DFT results

tetragonal Pb₂ZnReO₆ (I4/m) by MACE-MPA-0 (machine-learned potential) → atomic volume 13 A^3/atom
tetragonal YRu₂AsP (I4mm) by r2SCAN → atomic volume 17 A^3/atom
antiperovskite Y₃TlC by PBEsol → atomic volume 23 A^3/atom
orthorhombic Ag₂SiTe₃ (Imm2), under uniaxial strain of -1.5% in the [100] direction by r2SCAN → atomic volume 30 A^3/atom
monoclinic K₂Ti₄O₉ (C2/m) by r2SCAN+D3(BJ) → atomic volume 13 A^3/atom
monoclinic Cs₂U₂O₇ (C2/m), (001) biaxial strain, ε = +1.5% by r2SCAN → atomic volume 20 A^3/atom
MnCo7 (Fm-3m), at 3 GPa by SevenNet-l3i5 (machine-learned potential) → atomic volume 10 A^3/atom
Cs2Lu2Bi2S (I4/mmm) by PET-OMat-S (machine-learned potential) → atomic volume 39 A^3/atom
cubic Cs₂LaRuO₆ (Fm3̄m) by MACE-MPA-0 (machine-learned potential) → atomic volume 17 A^3/atom
Nb3Cr (P63/mmc) by r2SCAN → atomic volume 17 A^3/atom
trigonal Hg₂MgTe₃ (P3̄m1) by LAK → atomic volume 30 A^3/atom
tetragonal MgPb₄SSe₄ (I4/m) by r2SCAN → atomic volume 27 A^3/atom
TaNi3 (Pmmn), -2% uniaxial strain along [100] by r2SCAN → atomic volume 12 A^3/atom [expt.: unstrained TaNi3 (Pmmn): volume = 12.22 Å³/atom (diffraction)]
monoclinic Fe₂Pt₃Ni₂ (Cm), (010) biaxial strain, ε = -1% by PET-OMat-S (machine-learned potential) → atomic volume 13 A^3/atom
tetragonal BaSrCa₂As₂O (I4mm) by r2SCAN → atomic volume 26 A^3/atom
tetragonal ZnSe (I4/m) by WC → atomic volume 28 A^3/atom [expt.: ZnSe (F-43m): volume = 22.76 Å³/atom (diffraction)]
orthorhombic Lu₂ZnSi₂ (Immm) by r2SCAN → atomic volume 19 A^3/atom
Bi2RuTiO6 (C2/m), at 12 GPa by PET-OMat-S (machine-learned potential) → atomic volume 12 A^3/atom
triclinic C₁₈H₁₄O₂Se₂ (P1̄) by r2SCAN+D3(BJ) → atomic volume 11 A^3/atom
orthorhombic Cu₂SbSn (Cmmm) by r2SCAN → atomic volume 19 A^3/atom
tetragonal ordered In₀.₇₅Ga₀.₂₅As (I4/mmm), (001) biaxial strain, ε = -0.8% by PBEsol → atomic volume 21 A^3/atom
rhombohedral Rh₃Cu₂ (R3̄m) by MACE-MPA-0 (machine-learned potential) → atomic volume 13 A^3/atom
PuTl3 (Pm-3m), +3% biaxial strain in the (111) plane by r2SCAN → atomic volume 28 A^3/atom
Hf2ZrV3N6 (P-62m) by PBEsol → atomic volume 10 A^3/atom